Computed values

At the AM05 level, the neutral point defect O_{i} in RuO2 (P42/mnm) (Ru-rich limit, 24-atom supercell) (remark: doubtful: it includes the strain energy of another functional's geometry) shows a defect formation energy of 4.48 eV.
At the PW91 level, β-Si3N4 (P63/m) shows a calculated smallest direct gap of 4.502 eV. In the lab, Si3N4 (cubic spinel, Fd-3m) shows a band gap of 4.8 eV (powder, soft X-ray absorption and emission spectroscopy).
According to DFT-PBEsol, CuRh2S4 (I41/amd) (remark: doubtful) has a density of states within about 0.4 eV of the Fermi level of 0.476 states/eV per atom.
At the DFT-PBEsol level, the (110) surface of LiRuGa2 (Fm-3m) (10.7 Å thick film) shows a work function of 4.27 eV.